DFT results

compound & symmetry & method & result & experimental value \\
\hline
Hf5As2N4 & R-3m, No. 166 & r²SCAN & average volume per atom 15.0 Å³/atom & - \\
Ba2PbO4 & Cmce & HSE & calculated minimum direct band gap 2.64 eV; calculated electronic band gap E_g with SOC included 2.58 eV; theoretical density 7.35 g/cc; decomposition energy ΔE_d (compound minus competing phases) -27 meV atom⁻¹ & Ba2PbO4 (tetragonal, I4/mmm): band gap 1.7 eV (powder), density 7.34 g/cm³ \\